MnAlGe (manganese aluminum germanide) (Pnma) / PET-OMat-S (machine-learned potential) / atomic volume: 13 Å³/atom; vs experiment: MnAlGe (P4/nmm): volume = 15.15 Å³/atom (diffraction)
CrAlS3 (Cmc2_1) / r2SCAN+rVV10 (remark: doubtful) / hole conductivity effective mass (directional harmonic mean): 5.086 m_e
Nb6Ga2C (P4/mmm) / LDA (remark: doubtful: it includes the strain energy of another functional's geometry) / enthalpy of formation: -0.2 eV atom⁻¹
Nb10CoIr (C2/m) / MACE-MPA-0 (machine-learned potential) / isotropic shear modulus μ (Hill approximation): 55.98 GPa / polycrystalline Young's modulus (Hill): 154.3 GPa / maximum zone-centre phonon frequency ω_max of the modelled cell: 229.7 1/cm / Poisson's ratio (Voigt–Reuss–Hill average): 0.379 / speed of sound (longitudinal, polycrystalline): 5.489 km/s / polycrystalline shear wave velocity: 2.425 km/s
NbMoS2Se2 (P-6m2) / HSE / DOS within ~0.2 eV of EF: 0.425 states/eV per atom
Li2CdGeS3Se (Cm) / r²SCAN (remark: doubtful) / hole conductivity effective mass (directional harmonic mean): 1.474 m_e
full-Heusler Co2FeAl, under uniaxial strain of -3.6% in the [001] direction / MVS / magnetic moment: 1.3 μB/atom; vs experiment: unstrained Co2FeAl (Heusler, Fm-3m): saturation moment per atom = 1.3 μB
Hf2TaRu (P4/mmm) / HSE (remark: doubtful: it includes the strain energy of another functional's geometry) / enthalpy of formation: -0.4 eV atom⁻¹
Pb5SSe3Te (I4mm), under uniaxial strain of -0.75% in the [001] direction / WC / atomic volume: 29 Å³/atom
zinc-blende GaAs (F-43m), +2.25% shear strain between [001] and [110] / HSE / mean distance to the closest neighbouring atom: 2.449 angstrom / min. As–1NN distance: 2.449 angstrom / longest center-to-vertex distance in the As coordination polyhedron: 2.473 angstrom
wurtzite zinc(II) sulfide (P6_3mc), ε_biax = -1% in the (10-10) plane / GGA-PBEsol / calculated VBM–CBM gap: 2.2 eV; vs experiment: unstrained ZnS (2H, P63mc): band gap = 3.91 eV (2 K, gap at Gamma)
SnSi3 (P-6m2), under uniaxial strain of -0.5% in the [0001] direction / GGA-PBEsol (remark: without LO-TO splitting) / ω_max(Γ): 466 1/cm